Computed values

According to r2SCAN+SOC, a neutral zinc-on-palladium antisite defect (Zn<sub>Pd</sub>) (next to 3 La, 3 Pd and 6 Zn) in LaYPd<sub>5</sub>Zn<sub>5</sub> [P3m1] (36 atoms per supercell) has an electronic density of states near the Fermi level (within about 0.4 eV) of 0.403 states/eV per atom.
According to LDA, Sn<sub>3</sub>PbSe<sub>2</sub>S<sub>2</sub> [P4/mmm] (remark: doubtful: the cell and its end members may not have kept one structure) has an energy of mixing ΔE<sub>mix</sub> (reference states: Sn<sub>3</sub>PbSe<sub>4</sub> and Sn<sub>3</sub>PbS<sub>4</sub>, both in space group Pm-3m) of 16.93 meV per atom.
At the PBEsol level, Mg<sub>2</sub>Sc<sub>2</sub>InGaC<sub>4</sub> [I-42m] shows a ΔE<sub>f</sub> of 0.51 eV atom⁻¹.
At the LDA level, a 2D sheet of orthorhombic GeSe (3-layer stack) shows an electron affinity of 3.81 eV. Experiment gives GeSe (Pnma) an electron affinity of 4.27 eV (ionisation energy less the band gap).
According to r²SCAN, ZrGeHf<sub>4</sub>O<sub>12</sub> [I222] has a ΔE<sub>f</sub> of -3.21 eV atom⁻¹.
According to r²SCAN, fluorine at the oxygen position (F<sub>O</sub>) (site 2 of 3) in TiGe<sub>3</sub>O<sub>8</sub> [Cmmm] (site fraction 1/16) has a calculated energy of the lowest unoccupied state relative to the highest occupied state of 0.000 eV.
According to LAK, Y<sub>2</sub>TaNbO<sub>8</sub> [P1] (remark: doubtful: it includes the strain energy of another functional's geometry) has an energy of mixing ΔE<sub>mix</sub> (reference states: YNbO<sub>4</sub> and YTaO<sub>4</sub>, both in space group P21) of 1.096 meV per atom.
According to SevenNet-l3i5+D3(BJ) (machine-learned potential), a neutral arsenic-site vacancy (V<sub>As</sub>) (site 2 of 4) in In<sub>3</sub>As<sub>2</sub>Sb [P3m1] (36-atom cell, μ<sub>i</sub> = μ<sub>i</sub>(pure element)) has a formation energy E<sub>f</sub> of 1.93 eV.
At the LDA level, a 2D sheet of SnGeSb<sub>4</sub>Te<sub>8</sub> [C2/m] (1 monolayer) shows an ionization energy of 4.99 eV.
At the LDA level, a monoclinic Li<sub>2</sub>SO<sub>4</sub>(100) slab (8.1 Å thick film) shows an electron affinity of 1.67 eV.
According to HSE06+D3(BJ), an ordered GaP<sub>0.2</sub>As<sub>0.8</sub>(11-20) slab [R3m] (6.0 Å thick film) has a calculated energy gap of 0.93 eV. Measurements on bulk GaP0.2As0.8 (alloy, F-43m) find a band gap of 1.65 eV (300 K, direct, electroreflectance).
At the r2SCAN+rVV10 level, AlNbO<sub>4</sub> [Pbcn] shows a calculated minimum direct band gap of 3.317 eV.